Computed values

BaVO2H (P4/mmm)
functional: WC
remark: doubtful: it includes the strain energy of another functional's geometry
energy of formation: -2.0 eV/atom

Au2 Ga3 Zn1 (P42/mcm, no. 132)
functional: PET-OMAD-S (machine-learned potential)
shear modulus (Hill average): 8.41 GPa
Young's modulus (Hill average): 24.43 GPa
highest zone-centre vibration of the computed cell: 186.1 cm⁻¹
energy relative to the Pn-3m order: 9.200 meV/atom
Poisson's ratio (Hill average): 0.453

CaZnTeSO8 (P3m1)
functional: DD-r2SCANH
theoretical smallest direct gap: 6.076 eV

F2 Fr3 H1 (P-3m1, no. 164)
functional: HSE06
theoretical smallest direct gap: 3.983 eV
shear modulus (Hill average): 8.40 GPa
Young's modulus (Hill average): 21.45 GPa
elastic constant C11: 26.59 GPa
elastic constant C12: 10.17 GPa
elastic constant C13: 11.48 GPa

Al5 Cu4 Mn1 (P4/mmm, no. 123), (100) in-plane biaxial strain of -2.25%
functional: PBEsol
density of states within about 0.2 eV of the Fermi level: 0.351 states/eV per atom
spin polarisation near the Fermi level: -37.12 %
largest spin moment on one atom: 1.078 μB
mean in-plane stress, positive in tension: -2.244 GPa

Ge1 Sc2 Te1 (P63/mmc, no. 194)
functional: r2SCAN
density of states within about 0.4 eV of the Fermi level: 0.202 states/eV per atom

RbNaTa2O6 (Amm2)
functional: PBEsol
remark: doubtful
mean electron mass: 0.39 m_e

Ag3 Au3 Cu1 In3 (P3m1, no. 156)
functional: LDA
density of states within about 0.2 eV of the Fermi level: 0.349 states/eV per atom

Pd2 Si3 Zr1 (I4/mmm, no. 139)
functional: SevenNet-l3i5 (machine-learned potential)
energy of formation: -0.6 eV/atom

Bi1 Te1 (Fm-3m, no. 225)
functional: PET-MAD-S 1.6 (machine-learned potential)
volume: 34 Å³/atom
lab value: volume = 33.85 Å³/atom (diffraction)

Cr1 Mo2 Si6 (C222, no. 21)
functional: HSE06
theoretical smallest direct gap: 0.864 eV

Al1 Co1 Nb1 (P63/mmc, no. 194)
functional: RPA@r2SCAN
energy of formation: -0.3 eV/atom

Zr2AgAuHg4 (Amm2)
functional: BLYP
density of states within about 0.2 eV of the Fermi level: 0.608 states/eV per atom

Li4Au3Sb (I4/mmm)
functional: PBEsol
elastic constant C33: 74.54 GPa
elastic constant C44: 43.30 GPa
Poisson's ratio (Hill average): 0.290
longitudinal speed of sound in a polycrystal: 3.171 km/s
transverse speed of sound in a polycrystal: 1.725 km/s
elastic Debye temperature: 229.2 K

C4H6O2S2 (P-1), at 1.5 GPa
functional: PET-MAD-S 1.6+D3(BJ) (machine-learned potential)
volume: 10 Å³/atom
lab value: C4H6O2S2 (P-1) at ambient pressure: volume = 10.92 Å³/atom (153 K, diffraction)

ordered Mn2Ga0.5Al0.5 (Cmmm, no. 65)
functional: LDA
theoretical band gap: 0.0 eV

La3 Sn2 Tl4 (C2/m, no. 12)
functional: r2SCAN
density of states within about 0.2 eV of the Fermi level: 0.305 states/eV per atom

RbGeBi (P63mc)
functional: N12
volume: 36 Å³/atom

Br6 In2 Na1 Y1 (R3, no. 146)
functional: PET-OMat-S (machine-learned potential)
shear modulus (Hill average): 5.32 GPa
Young's modulus (Hill average): 14.13 GPa
elastic constant C11: 21.78 GPa
elastic constant C12: 13.86 GPa
elastic constant C13: 8.87 GPa
elastic constant C33: 18.49 GPa

F1 Hg1 (I4/mmm, no. 139)
functional: PET-OMat-S+D3(BJ) (machine-learned potential)
lowest optical phonon at the zone centre (negative if imaginary): 39.90 cm⁻¹

Ag1 Al1 In1 Li1 S4 (I-4, no. 82), strained +1.5% in shear between [001] and [100]
functional: evGW0@r2SCAN
theoretical smallest direct gap: 3.502 eV

Ba3ZnSe4 (R-3c), +1.6% uniaxial strain along [0001], other dimensions held
functional: HSE06
onset of strong absorption (10 per μm): 3.551 eV
reflectance at 589 nm: 16.32 %
refractive index at 589 nm: 2.356
extinction coefficient at 589 nm: 0.000
refractive index at 193 nm: 2.335
extinction coefficient at 193 nm: 1.856

Ta2TiSiC4 (P3m1), +1% biaxial strain in the (10-10) plane
functional: MACE-MPA-0 (machine-learned potential)
volume: 13 Å³/atom

Y2RePt3Si4 (P-4m2), +4.5% biaxial strain in the (001) plane, other dimensions held
functional: HSE06
theoretical band gap: 0.0 eV

In1 Mo6 Si1 (P4/mmm, no. 123)
functional: PBEsol
energy of formation: 0.1 eV/atom

Al1 Ga2 N2 P1 (Imm2, no. 44), (010) in-plane biaxial strain of +0.5%
functional: LDA
volume: 14 Å³/atom

Mg2FeH6 (Fm-3m)
functional: PBEsol
energy of formation: -0.4 eV/atom
lab value: formation enthalpy = -232.2 kJ/mol

Li3MoO3H3 (R3)
functional: PBEsol
remark: doubtful
mean electron mass: 3.68 m_e

Rb1 Se4 Tl1 Y2 (P-6m2, no. 187)
functional: rMS-RPBEl
volume: 31 Å³/atom

Ag4 Cl5 Cu1 (R3m, no. 160), (0001) in-plane biaxial strain of +2.4%
functional: HSE06
lattice constant a: 4.222 Å
lattice constant c: 51.29 Å
density: 4.231 g/cm³
mean distance to the nearest neighbour: 2.545 Å
shortest distance from Cl to its first shell of neighbours: 2.354 Å
longest distance from Cl to its first shell of neighbours: 2.616 Å

Ta3HfO8 (P2/c)
functional: HSE06
theoretical band gap: 0.0 eV

K2NiF4-type Ca2GeO4 (I4/mmm, no. 139)
functional: revTPSS
mean electron mass: 0.40 m_e